DFT results

When hexagonal boron nitride (BN) (P-6m2, #187) is calculated with non-SCC DFTB+LJ (tight binding), the calculated band gap is 3.9 eV. In the lab, it shows an optical gap of 6.04 eV (deep-UV cryogenic micro-photoluminescence of the exciton).

When neutral O_i in rutile tin(IV) oxide (24-site supercell) is calculated with PBEsol, the calculated widest DOS gap near the Fermi level E_F is 0.953 eV and the calculated gap between the highest occupied and lowest unoccupied levels is 0.953 eV. Measurements on undoped SnO2 (P42/mnm) find a band gap of 3.54 eV.

We ran r2SCAN+D3(BJ) on an atomically thin sheet of monoclinic BiSbSeTe2 (P2/m, #10) (layer number N = 1) and found that its cleavage energy is 0.3 J m-2.

When orthorhombic Ti2MoSi6 (C222, #21) is calculated with PBEsol, the calculated band gap is 0.0 eV.

We ran PBE on Sb substituting for Mg in KMgScN2 (P-4m2) (1 in 8) (remark: doubtful: it includes the strain energy of another functional's geometry) and found that its energy of substitution is 3.1 eV.

When the (11-20) surface of rhombohedral CoPd (R-3m, #166) (t_film = 6.7 Å) is calculated with LDA, the N(E) within ~0.2 eV of E_F is 1.430 states/eV per atom, the spin polarization near the Fermi level is -69.95 % and the maximum local spin moment is 2.000 μB.

When a sheet of Ga2SeS (P63mc) (1 layer) is calculated with LDA, the hole conductivity effective mass (directional harmonic mean) is 2.832 m0.

We ran LDA on orthorhombic Y3Sb2P (Immm, #71) and found that its N(E) within ~0.4 eV of E_F is 0.186 states/eV per atom.

We ran PBE on neutral V_As in rhombohedral In3GaP3As (R3m, #160) (32-atom host supercell, chemical potentials taken from the elemental phases) (remark: doubtful: it includes the strain energy of another functional's geometry) and found that its defect formation enthalpy ΔH_f is 1.8 eV.

We ran PBE on tetragonal BaRu2P2 (I4/mmm, #139) and found that its N(E) within ~0.2 eV of E_F is 0.325 states/eV per atom.

When monoclinic Ag2CuSn (P2_1/m, #11) is calculated with PET-MAD-S 1.6 (machine-learned potential), the lowest q = 0 optical phonon frequency ν_opt (minus sign if imaginary) is 62.15 1/cm.

When neutral C_Si (next to 2 C) in orthorhombic Si4CGe3 (Amm2, #38) (32-atom host supercell, chemical potentials taken from the elemental phases) is calculated with PBEsol, the defect formation enthalpy ΔH_f is 4.0 eV.

When P_Si (site 4 of 4) in triclinic ordered Si0.5Sn0.5 (P1, #1) (on 1 of 16 sublattice sites) is calculated with r²SCAN (remark: doubtful), the N(E) within ~0.4 eV of E_F is 0.138 states/eV per atom.

When the (100) surface of α-cristobalite silicon(IV) oxide (P4_12_12, #92) (t_film = 12.7 Å) is calculated with r²SCAN, the electron affinity χ is 4.3 eV. When SiO2 (phase not stated) is measured, the electron affinity is 0.9 eV.

When cubic ordered In0.75Ga0.25N (P-43m, #215) is calculated with SevenNet-l3i5+D3(BJ) (machine-learned potential), the transverse wave speed c_T in a polycrystalline solid is 2.891 km/s and the θ_D^el is 394.4 K.

We ran SevenNet-0 (machine-learned potential) on a neutral As interstitial in Nb2CAs MAX phase (P63/mmc) (32-atom cell, from the pure elements) and found that its defect formation enthalpy ΔH_f is 3.9 eV.